{"compound": "TiAu4Ag", "space_group": "C2/m, no. 12", "method": "SevenNet-0 (machine-learned potential)", "G_Hill [GPa]": 15.28, "E_VRH [GPa]": 44.10, "Poisson's ratio (Voigt–Reuss–Hill average)": 0.443, "polycrystalline longitudinal sound velocity [km s⁻¹]": 3.176, "aggregate shear-wave velocity V_S [km s⁻¹]": 1.018, "θ_D from elastic constants [K]": 132.4}
{"compound": "Zn4S2SeTe", "space_group": "Pm", "system": "+1.6% uniaxial strain along [100], other dimensions held", "method": "LDA", "elastic strain energy [meV/atom]": 2.360, "longitudinal stress in uniaxial tension (+) or compression (−) [GPa]": 2.177}
{"compound": "Fr2LuAgBr6", "space_group": "Fm-3m, no. 225", "system": "+1.5% uniaxial strain along [110]", "method": "r²SCAN+D3(BJ)-ATM", "average volume per atom [Å³/atom]": 34.9}
{"compound": "molybdenum phosphide (MoP)", "space_group": "I4_1md, no. 109", "method": "r²SCAN", "average volume per atom [Å³/atom]": 14.4, "expt.": "MoP (P-6m2): volume = 14.35 Å³/atom (diffraction)"}
{"compound": "YNiSi2", "space_group": "Amm2, no. 38", "method": "LAK", "theoretical band gap [eV]": 0.00}
{"compound": "BaCaNi", "space_group": "P2_1/m, no. 11", "system": "+1% uniaxial strain along [100]", "method": "r²SCAN+rVV10", "elastic strain energy [meV/atom]": 0.150, "longitudinal stress in uniaxial tension (+) or compression (−) [GPa]": 0.137}
{"compound": "Mg2AuCu", "space_group": "Fm-3m, no. 225", "method": "MACE-MPA-0 (machine-learned potential)", "formation energy per atom [eV per atom]": -0.36}
{"compound": "Mg3Cd2HgTe6", "space_group": "P3m1, no. 156", "method": "LDA", "remark": "doubtful: it includes the strain energy of another functional's geometry", "formation energy per atom [eV per atom]": -0.55}